Compound  Space group  Functional  Remark  Volume [A^3/atom]  experiment
MgLaPd2Ge2  P-3m1  r²SCAN+SOC  -  19.5  -
Cu2CdHfS4  Fmm2  PBEsol  doubtful: it relaxed to a cell whose proportions differ from the given one's by over 8%  20.5  -
MgCdZnS3  P63mc  PET-OMAD-S (machine-learned potential)  -  22.1  -
Li4BaBi2  C2/m  r²SCAN  -  26.0  -
Pt5Al  Cmmm  r²SCAN+SOC  -  14.9  -
V2RhGa  I4/mmm  PBEsol  -  13.2  -
YPd6Sb  P4/mmm  PBEsol  -  16.2  -
ZnCdHg3STe4  Cm  r²SCAN  -  32.0  -
Pt2CuZn  I4/mmm  PET-MAD-S 1.6 (machine-learned potential)  -  13.8  -
LaRuGe  P4/nmm  HSE06  -  22.1  -
Bi3SbTe6  P21/m  MACE-MPA-0 (machine-learned potential)  -  37.2  -
Cs3ClBr2  P-3m1  PBEsol  -  44.6  -
Zr3N  P-31c  r²SCAN  -  18.4  -
double perovskite Ba2NiMoO6  Fm-3m  PBEsol  -  12.7  volume 13.03 Å³/atom (diffraction)
BaAgCuSb2  P4/nmm  r²SCAN  -  25.2  -
La3Ni2IrZn3  P-6  PBEsol  -  19.5  -